First-principles data

- cubic LaAlO3, +1.2% (111) biaxial strain: rSCAN calculated minimum vertical band gap 4.030 eV [observed: unstrained LaAlO3 (R-3c): band gap = 5.6 eV (single crystal, optical measurement)]
- GeSb2SeTe3, freestanding sheet: r2SCAN+rVV10 calculated minimum vertical band gap 0.927 eV
- cubic ZnTe [F-43m], external pressure of 4 GPa: DFT (PBEsol) calculated minimum vertical band gap 1.339 eV [observed: ZnTe (cubic, F-43m) at ambient pressure: band gap = 2.26 eV (300 K)]
- AuHO2, freestanding sheet, uniaxially strained by +0.75% along a shortest lattice vector: PBE0@PBE calculated minimum vertical band gap 4.174 eV